| Crystal | Space group | System | experiment | Method | Result |
|---|---|---|---|---|---|
| orthorhombic RbK3SeTe4 | Imm2, No. 44 | (001)-plane biaxial strain: -0.5% | - | GGA-PBE | ε_⊥ (normal to the (001) plane) 0.253 % |
| monoclinic Ge4SSe3 | Pm, No. 6 | (001)-plane biaxial strain: +1% | GeS0.25Se0.75 (alloy, Pnma): band gap = 1.27 eV (nanostructure, diffuse reflectance) | vdW-DF-cx | calculated bandgap energy 0.95 eV |
| NaCl-type sodium bromide | - | under 1.5 GPa | NaBr (Fm-3m) at ambient pressure: band gap = 7.7 eV (single crystal) | HSE06@PBE | calculated bandgap energy 5.51 eV |
| Fe3SeO6 | R3 | on the lattice of Fe3SO6 | - | GGA-PBEsol | magnetic moment 0.40 μB/atom |